Simulation summary

orthorhombic ordered Hf0.5Zr0.25Ti0.25O2 (space group Pmm2, No. 25) was studied in GGA-PBEsol, where its theoretical smallest direct gap equals 2.851 eV.

monoclinic ordered Sn0.5Ge0.5 (space group C2/m, No. 12) (+3% (010) biaxial strain) was studied in GGA-PBEsol (remark: without LO-TO splitting), where its highest zone-center phonon equals 166 cm-1.

Within GGA-PBEsol, RuTiAl2 (space group Fm-3m) is found to have a formation energy of -0.45 eV/atom.

Within GGA-PBE, monoclinic intermetallic Ag4CuNiSn2 (space group Pm, No. 6) (+2.4% (100) biaxial strain) is found to have a theoretical band gap of 0.00 eV.

Within GFN1-xTB (tight binding), monoclinic gallium aluminum nitride (Ga6AlN7) (space group C2/m, No. 12) (-0.5% (100) biaxial strain) (remark: doubtful: it relaxed to a cell whose proportions differ from the given one's by over 8%) is found to have a volume of 11.3 Å³/atom.

Within GGA-PBE, rhombohedral cadmium manganese telluride (CdMn3Te4) (space group R3m, No. 160) (+2.4% (0001) biaxial strain) is found to have a strain normal to the (0001) plane of -2.174 %.

tetragonal scandium gallium aluminum arsenide (ScGaAl2As4) (space group I4/mmm, No. 139) (lattice fixed to that of ScInAl2As4) was studied in r²SCAN, where its mean distance to the nearest neighbour equals 2.698 Å and its mean distance from the Ga site to its 6 nearest neighbours equals 2.701 Å.

Within r²SCAN, rhombohedral lead magnesium selenide (PbMgSe2) (space group R-3m, No. 166) (at 1 GPa) is found to have a hole mass (harmonic mean over directions) of 0.279 m_e.

tetragonal copper zinc tin sulfide (Cu2ZnSnS4) (space group I-4, No. 82) (+1.5% [001] uniaxial strain, lateral dimensions fixed) was studied in GGA-PBEsol, where its mean distance to the nearest neighbour equals 2.318 Å, its shortest distance from S to its first shell of neighbours equals 2.292 Å and its longest distance from S to its first shell of neighbours equals 2.452 Å.

monoclinic ordered CuIn0.75Al0.25O2 (space group P2/m, No. 10) (at 2 GPa) was studied in SCAN, where its theoretical smallest direct gap equals 0.937 eV.

Within GGA-PBEsol, cubic intermetallic TaWMoRu (space group F-43m, No. 216) ((001)-plane biaxial strain: +3%, cell clamped out of plane) is found to have a mean distance to the nearest neighbour of 2.771 Å, a shortest distance from Ta to its first shell of neighbours of 2.771 Å and a longest distance from Ta to its first shell of neighbours of 2.771 Å.

Within r²SCAN, an atomically thin sheet of HfTaS2Te2 (in-plane εxx = εyy = +0.5%) is found to have a density of states within about 0.2 eV of the Fermi level of 0.467 states/eV per atom, an energy relative to the unstrained cell of 0.352 meV/atom and a mean in-plane stress, positive in tension of 0.430 N/m.

orthorhombic iron cobalt boride (FeCoB2) (space group Pmc21, No. 26) was studied in WC, where its volume equals 7.7 Å³/atom.

monoclinic lithium iron tin oxide (LiFeSnO4) (space group C2, No. 5) (lattice fixed to that of LiFeTiO4) was studied in PBE+U, where its magnetic moment equals 0.00 μB/atom.

Within GGA-PBE, B1 SrTe (+2% [111] uniaxial strain, lateral dimensions fixed) is found to have an energy relative to the unstrained cell of 2.306 meV/atom and a uniaxial stress, positive in tension of 1.022 GPa.

monoclinic ordered Ge0.25Si0.75O2 (space group C2/m, No. 12) was studied in GGA-PBE, where its electron effective mass equals 0.42 m_e.

orthorhombic manganese sulfide (MnS2) (space group Pnnm, No. 58) (+4.5% (001) biaxial strain) was studied in r²SCAN (remark: doubtful), where its density of states within about 0.2 eV of the Fermi level equals 0.476 states/eV per atom.

NaLi3H8N4 (space group C2) was studied in r²SCAN, where its lowest optical phonon at the zone centre (negative if imaginary) equals 27.45 cm⁻¹.

tetragonal intermetallic Li2MgBi (space group P4/mmm, No. 123) was studied in GGA-PBE, where its elastic constant C13 equals 13.27 GPa, its elastic constant C33 equals 51.95 GPa, its elastic constant C44 equals 21.72 GPa, its Poisson's ratio (Hill average) equals 0.189, its longitudinal speed of sound in a polycrystal equals 3.617 km/s and its transverse speed of sound in a polycrystal equals 2.241 km/s.

cubic strontium nickel molybdenum selenide (Sr2NiMoSe6) (space group Fm-3m, No. 225) was studied in r²SCAN, where its magnetic moment equals 0.24 μB/atom.

Within PBE+D3(BJ), monoclinic ordered TiSnS2.5Te1.5 (space group Pm, No. 6) (-1.2% (001) biaxial strain) is found to have a density of states within about 0.4 eV of the Fermi level of 0.366 states/eV per atom, an energy relative to the unstrained cell of 2.718 meV/atom and a mean in-plane stress, positive in tension of -1.450 GPa.

Within r²SCAN, an atomically thin sheet of indium sulfide (InS) (in-plane εxx = εyy = -1%) is found to have a hole mass (harmonic mean over directions) of 0.575 m_e.

orthorhombic intermetallic Fe2IrPtNi4 (space group Pmm2, No. 25) was studied in optB88-vdW, where its density of states within about 0.2 eV of the Fermi level equals 1.012 states/eV per atom, its spin polarisation near the Fermi level equals -21.19 % and its largest spin moment on one atom equals 2.917 μB.

Within LAK, rock-salt HfN (space group Fm-3m, No. 225) is found to have a volume of 11.8 Å³/atom. Experimentally, HfN (Fm-3m) has a volume of 11.53 Å³/atom (diffraction).

Within LDA, hexagonal ordered InAl0.5Ga0.5S3 (space group P-6m2, No. 187) is found to have a theoretical smallest direct gap of 0.226 eV.

Within PBE+U, NaFeO2 (space group C2/m) is found to have a largest spin moment on one atom of 4.180 μB. As measured, NaFeO2 (β, Pna21) has an ordered moment of 4.2 μB (for Fe, 290 K).

NiS (space group Fm-3m) was studied in GGA-PBEsol (remark: doubtful: it includes the strain energy of another functional's geometry), where its energy relative to the P-3m1 structure equals 67.84 meV/atom.

rhombohedral intermetallic Ag3Cu3Sn2 (space group R3m, No. 160) was studied in GGA-PBE, where its density of states within about 0.2 eV of the Fermi level equals 0.228 states/eV per atom.

Within PET-MAD-S 1.6 (machine-learned potential), tetragonal ordered Sn1.5Ge0.5C (space group I-4m2, No. 119) is found to have a lowest optical phonon at the zone centre (negative if imaginary) of 70.78 cm⁻¹.

monoclinic ordered Mg0.25Zn0.75Se (space group Pm, No. 6) was studied in MACE-MPA-0 (machine-learned potential), where its bulk modulus equals 53 GPa.

AuCu6 (space group R-3m) was studied in GFN1-xTB (tight binding), where its shear modulus (Hill average) equals 16.44 GPa, its Young's modulus (Hill average) equals 46.12 GPa, its elastic constant C11 equals 99.14 GPa, its elastic constant C12 equals 67.08 GPa, its elastic constant C13 equals 66.03 GPa and its elastic constant C33 equals 111.2 GPa.

Within GGA-PBE, monoclinic strontium scandium niobium oxide (Sr4ScNbO8) (space group C2/m, No. 12) is found to have a shortest distance from Sr to its first shell of neighbours of 2.399 Å and a longest distance from Sr to its first shell of neighbours of 3.002 Å.